Computed values

crystal; space group; case; observed; method; remark; result
wurtzite GaN with Y on 16.7% of the cation sites; -; stress-free, one quasi-random Ga40Y8N48 cell; -; r2SCAN+rVV10; not checked against measurements; piezoelectrically stiffened longitudinal sound velocity along the c axis 7.14 km/s
GaAs; F-43m; in shear on (111) along [-1-12], other stresses relaxed; -; DFT-r2SCAN; -; "Ga-As bond length (most elongated bond of this type) under a shear strain of 0% 2.455 Å; Ga-As bond length (most elongated bond of this type) under a shear strain of 1.4% 2.455 Å; Ga-As bond length (most elongated bond of this type) under a shear strain of 3.5% 2.457 Å; Ga-As bond length (most elongated bond of this type) under a shear strain of 7% 2.461 Å; Ga-As bond length (most elongated bond of this type) under a shear strain of 10.5% 2.470 Å; Ga-As bond length (most elongated bond of this type) under a shear strain of 14% 2.483 Å"
N at the Σ13 (510)[001] symmetric tilt grain boundary in bcc Mo; -; interstitial, 1.32 solute atoms per nm²; -; LAK + Landauer transport; "the same calculation in r2SCAN missed its lab check on pure metals' clean boundaries; may not be converged"; "change in specific resistance relative to the clean grain boundary 0.069 fΩ m²; area-specific resistance 0.694 fΩ m²; mean electron reflectance 45.3 %; Landauer conductance per unit area 0.6522 ×10¹⁵ S/m²"
a Si dangling bond (backed by three N) near the interface of SiO2 on Si3N4 (model 2); -; 2.4 Å into the amorphous Si3N4 from interface 2; -; DFT-r2SCAN; "one site in one model; shallow levels aren't counted"; "most stable defect charge state with the Fermi energy at the amorphous Si3N4 valence-band edge 1 e; most stable charge state when EF lies at the CBM of a-Si3N4 -1 e"
amorphous SiO2 surface with an OH density of 4.1 nm⁻²; -; "reaction O-[C3H9Si]* + MoF6 → O-MoF5* + [C3H9Si]F at a full inhibitor layer of (dimethylamino)trimethylsilane (bound by SiMe3(NMe2) + H* → SiC3H9* + C2H7N; 2.8 per nm²), less one molecule per cell,, 1.45 nm² supercell"; -; rev-vdW-DF2//r2SCAN+rVV10; "not checked against measurements; one patch of a glass that a learned potential made; the separated products may be too high; the slab has a lower form"; reaction energy between isolated reactants and isolated products 0.00 eV
zinc-blende InAs; F-43m; Ge on As's site, charge -1; -; DFT-HSE06; -; onsite force constant Φii of the germanium atom along any direction 10.6 eV/Å²
an isolated pair of neutral Na and Ir atoms; -; lowest electronic state found, head-on collision, by centre-of-mass energy; -; scalar-relativistic LDA; "not checked against measurements; lacks spin-orbit coupling, which matters here"; "minimum approach distance at an energy of 1 eV 1.798 Å; minimum approach distance at an energy of 3 eV 1.686 Å; minimum approach distance at an energy of 10 eV 1.459 Å; minimum approach distance at an energy of 30 eV 1.234 Å; minimum approach distance at an energy of 100 eV 0.986 Å"
one Xe atom on freestanding N-doped porous graphene (one C₆ ring removed, N substituting for the 6 rim atoms); -; -; -; transition-state theory on r2SCAN+rVV10; "not checked against measurements; rough, by a factor of ten or more; no tunnelling"; "log10 of the crossing frequency in s⁻¹ through a single pore from the gas at 1 bar, 25 °C -30.2; log10(prefactor/s⁻¹) for single-pore barrier crossing from the gas (p = 1 bar, T = 25 °C) 5.3; log10 of the crossing frequency in s⁻¹ through a single pore from the gas at 1 bar, 400 °C -10.2; log10(prefactor/s⁻¹) for single-pore barrier crossing from the gas (p = 1 bar, T = 400 °C) 5.5"
CaAuCd; Pnma; r2SCAN structure, axes b < a < c; -; r2SCAN + SOC + Boltzmann transport with a constant mean free path; the same calculation in r2SCAN missed its lab check; "295 K Hall concentration (unsigned, from the mean Hall coefficient) 5.08 ×10²² cm⁻³; Hall-effect mobility at 295 K per nm of carrier mean free path 0.672 cm2/V·s"
borosilicate glass (Si30B8O72 model, Si:B = 15:4); -; reaction B-O + HF → B-F + H-O of one molecule with one B-O bond, single site chosen for a low-energy product: bond length 1.38 Å, B under attack with 3 O neighbors, departing O with 2 B neighbors and a bond angle of 130°; -; rev-vdW-DF2 on r2SCAN+rVV10 geometries; "not checked against measurements; the glass is a bond-switching model"; reactant complex energy with respect to the isolated molecule and the empty glass -0.34 eV
amorphous InZnO_x (In/Zn = 1/2); -; "Zn atom (bonded to 4 O; 3.88 Å from the defect) at an O vacancy (charge +2; the missing O was bonded to 3 In and 2 Zn; nearest metals Zn at 2.2 Å, In at 2.4 Å, In at 2.4 Å, Zn at 2.4 Å and In at 2.6 Å)"; -; HSE06 on r2SCAN geometries; "such values missed their lab check; a learned potential made the glass"; C_Q(⁶⁷Zn) 24.0 MHz
Mg2Ni3P; R-3m, No. 166; -; a = 4.971, c = 10.961 Å (X-ray diffraction); DFT-PBEsol; -; "unit cell dimension a 4.9225 Å; c-axis length 10.7452 Å"
H2O on Ge(100)-(2×1) bearing a SH–H pair on every dimer in the same-side (non-alternating) arrangement along the row; -; molecularly adsorbed at 0.78 per nm²; -; r2SCAN+rVV10; -; "distortion energy of the surface on adsorption 0.05 eV; E_def(adsorbate) 0.01 eV; interaction energy of adsorbate and substrate frozen in their adsorbed geometries -0.53 eV; ΔEc,nl on adsorption (nonlocal dispersion term) -0.12 eV; zero-point energy change upon adsorption (ΔZPE) 0.07 eV; harmonic wavenumber of the highest-frequency adsorbate mode 3817 cm⁻¹"
aluminum-doped tetragonal HfO2 (space group P42/nmc) with Al on 6.25% of its cation sites and compensating vacancies on 1.56% of its O sites; -; coherent with the (001) plane of the polar phase at -1% biaxial strain, in its own most stable orientation, one SQS supercell (Hf30Al2O63); -; r2SCAN+rVV10; the tetragonal cell is distorted, and is tetragonal only on average; "Al effective coordination number 4.0; mean bond distance of Al to its bonded neighbours 1.788 Å; Hf effective coordination number 6.6; mean bond distance of Hf to its bonded neighbours 2.120 Å; O effective coordination number 3.2; mean bond distance of O to its bonded neighbours 2.093 Å"
OH adsorbed on hydroxylated monoclinic ZrO2(-111), with 4.5 bridging OH per nm²; -; molecularly adsorbed at 0.75 per nm²; -; r2SCAN+rVV10; -; "total Bader charge summed over the adsorbate atoms, net of nuclear charge -0.49 e; vacuum energy level shift on adsorption -0.06 eV; size of the Hirshfeld-partitioned spin moment on the adsorbed species 0.34 μ_B"
gas-phase ion-pair formation e⁻ + SiMe2(OiPr) → SiMe(OiPr)⁺ + CH3⁻ + e⁻; -; -; -; PBE0-D3(BJ)//ωB97X-D3(BJ); not checked against measurements; minimum energy thermochemically required for the reaction at 0 K 9.96 eV
amorphous InGaO_x (In/Ga = 1/5); -; "Ga atom (neighbours O at 1.86, 1.87, 1.87 and 1.88 Å; nearest metal Ga at 3.04 Å; 2.17 Å from the defect) at an O vacancy holding one H (charge 0; as H on metal; the missing O was bonded to 3 Ga; nearest metals Ga at 1.7 Å, Ga at 1.9 Å, Ga at 2.2 Å, In at 3.1 Å and Ga at 3.4 Å)"; -; LAK on r2SCAN geometries; "not checked against measurements; a learned potential made the glass; the isotropic part lacks core polarization; this form is never the stable one in HSE06"; "isotropic ⁶⁹Ga hyperfine interaction A_iso 28.9 MHz; smallest-magnitude principal value of the ⁶⁹Ga hyperfine tensor 28.1 MHz; ⁶⁹Ga hyperfine tensor eigenvalue of second-largest magnitude 29.0 MHz; principal ⁶⁹Ga hyperfine coupling constant of largest magnitude 29.5 MHz"
the gas-phase oxidative addition PtCl2(CO) + CH3OH → PtH(CH3O)Cl2(CO); -; -; -; CCSD(T)//ωB97X-D3(BJ); "the same calculation in ωB97M-V missed its lab check on activation energies; its basis overbinds saddles with such heavy atoms, so the barrier is probably too low"; enthalpy of activation at 298 K (singlet pathway, from separated reactants) 61.1 kJ/mol
amorphous In-Ga-Zn oxide (In:Ga:Zn = 5:1:6); -; "O atom (neighbours Ga at 1.88 Å (which has 4 O), Zn at 1.95 Å (3 O), Zn at 2.10 Å (5 O), In at 2.14 Å (5 O); 2.62 Å from the defect) at an O vacancy (charge +1; the missing O was bonded to 1 In, 1 Ga and 2 Zn; nearest metals Zn at 1.8 Å, Zn at 1.8 Å, In at 2.6 Å, Ga at 2.9 Å and Zn at 3.5 Å)"; -; DFT-r2SCAN; "not checked against measurements; a learned potential made the glass; it may ionize in a larger cell; this form is never the stable one in HSE06"; "¹⁷O Fermi contact term -54.2 MHz; principal ¹⁷O HFCC (smallest in magnitude) -46.5 MHz; principal ¹⁷O hyperfine coupling constant of intermediate magnitude -46.8 MHz; ¹⁷O HFC tensor principal value of greatest magnitude -69.2 MHz"
gas-phase reaction Mo(NEtMe)5 → Mo(NHMe)(NEtMe)4 + C2H4; -; -; -; r2SCAN-D4//PBE0-D3(BJ); not checked against measurements; 298 K reaction enthalpy 68.5 kJ/mol
gas-phase reaction Ta(NEt)Cl3 → Ta(NEt)Cl2 + Cl; -; -; -; a collision-limit estimate on ωB97M-V//PBE0-D3(BJ); not checked against measurements; "upper limit of log10 k∞ (k∞ in s⁻¹) at 200 °C -34.7; upper limit of log10 k∞ (k∞ in s⁻¹) at 300 °C -25.6; upper limit of log10 k∞ (k∞ in s⁻¹) at 400 °C -19.3"
HfCuGa; P63/mmc; r2SCAN structure; -; r2SCAN + SOC + Boltzmann transport with a constant mean free path; "the same calculation in r2SCAN missed its lab check; the lattice has imaginary phonons at 295 K in one or more functionals"; "ordinary Hall coefficient R0 at 295 K in a weak field parallel to a (negative for electron-like carriers) 1.02 ×10⁻¹⁰ m³/C; low-field ordinary Hall coefficient RH at 295 K for B ∥ c 4.49 ×10⁻¹⁰ m³/C; ordinary Hall coefficient R0 in the weak-field limit at 295 K, averaged over directions (negative for electron-like carriers) 2.18 ×10⁻¹⁰ m³/C"
the gas-phase dissociative electron attachment e⁻ + Si(O)Me → SiMe + O⁻; -; -; -; PBE0-D3(BJ)//ωB97X-D3(BJ); not checked against measurements; minimum energy thermochemically required for the reaction at 0 K 4.64 eV
gaseous Si(OH)3; -; name: trihydroxosilicon; -; r2SCAN-D4//ωB97X-D3(BJ); not checked against measurements; "IE_v 8.23 eV; adiabatic ionization energy (AIE) 6.85 eV; vertical EA 0.45 eV; adiabatic electron affinity 1.10 eV; anion VDE 1.93 eV"
aqueous cleavage of the Si-Si bond of Si(OH)-Si under the dimer of a nine-atom cage cut from Si(100) and capped with H (a cluster model of silicon) by water; -; 3 additional explicit water molecules, pure water, associative pathway, not the lowest one found; -; PBE0-D3(BJ)/SMD//B3LYP-D4; this method missed its lab check; activation free energy at 25 °C (largest rise from the reactants or any earlier minimum) 88.9 kJ/mol
gaseous NbMe; -; name: methylniobium; -; ωB97M-V//ωB97X-D3(BJ); -; cation relaxation energy (E_relaxed − E_neutral geometry) -0.05 eV
uncovered (110) face of tungsten; -; "N atom (in C6H17N3Si; bonded to 2 C and Si, and to W of the surface; N-C 1.47 Å, N-Si 1.92 Å, N-surface W 2.20 Å) of reacted SiH(NMe2)3 (split into C6H18N3Si (on W) and H (on W)), surface concentration Γ = 0.88 nm⁻²"; -; RPBE ΔSCF on r2SCAN+rVV10 geometries; "not checked against measurements; other products may be lower"; EB(N 1s) + Φ(adsorbate-free surface) − EB(N 1s, N bonded to 2 C and Si in gas-phase SiH(NMe2)3) 0.04 eV
amorphous InGaZnO4 of low density (4.75 g/cm³); -; Zn atom (bonded to 4 O at 1.84 to 2.08 Å), defect-free, quenched sample 1; -; DFT-r2SCAN; "such values missed their lab check; a learned potential made the glass"; "C_Q(⁶⁷Zn) 29.3 MHz; electric field gradient asymmetry parameter 0.66"
gas-phase dissociative ionization e⁻ + AlCl2(Me-amd) → AlCl2⁺ + Me-amd + 2 e⁻; -; Me-amd: N,N'-dimethylacetamidinato; -; B2GP-PLYP-D3(BJ)//ωB97X-D3(BJ); not checked against measurements; minimum energy thermochemically required for the reaction at 0 K 13.26 eV
the aqueous equilibrium [Ir(OH)2(H2O)4]²⁺ ⇌ [Ir(OH)3(H2O)3]⁺ + H⁺; -; -; -; LC-ωPBE-D3(BJ)/SMD//B3LYP-D4 with no outer waters and a literature proton hydration energy; "the same calculation in ωB97M-V/SMD missed its lab check; the method's mean absolute error on like measurements is 4.1 log units"; acid ionization constant (pK_a) at 25 °C -1.2
4H-SiC; -; molybdenum substituting for carbon, 4H, C h-site, q = 0, off-site relaxed Mo, akin to an interstitial plus adjacent vacancy, n_def = 1 × 10^20 cm^-3; -; HSE06 (partly with r2SCAN force constants) + T-matrix and Boltzmann transport; "the same calculation in r2SCAN missed its lab check; from a small supercell, whose images affect the defect strongly"; "average inverse relaxation time for phonon-defect scattering at 2 THz (mass term only) 0.78 ns⁻¹; average inverse relaxation time for phonon-defect scattering at 3 THz (mass term only) 5.5 ns⁻¹; average inverse relaxation time for phonon-defect scattering at 4 THz (mass term only) 31 ns⁻¹; average inverse relaxation time for phonon-defect scattering at 6 THz (mass term only) 360 ns⁻¹; average inverse relaxation time for phonon-defect scattering at 8 THz (mass term only) 92 ns⁻¹; average inverse relaxation time for phonon-defect scattering at 12 THz (mass term only) 70 ns⁻¹"
substitutional Ru on one Si site 0.5 Å below the Si-terminated (112) surface of tetragonal MoSi2; -; -; -; rev-vdW-DF2; metastable, as a structure with a displaced host atom lies lower; "height of the ruthenium atom over the uppermost atoms of the pristine surface -0.13 Å; off-centre displacement of the ruthenium atom 0.36 Å; Ru–Si nearest-neighbour distance 2.35 Å; Ru–Mo nearest-neighbour distance 2.71 Å; Bader charge on Ru -0.68 e; largest shift in a host atom's position 0.57 Å"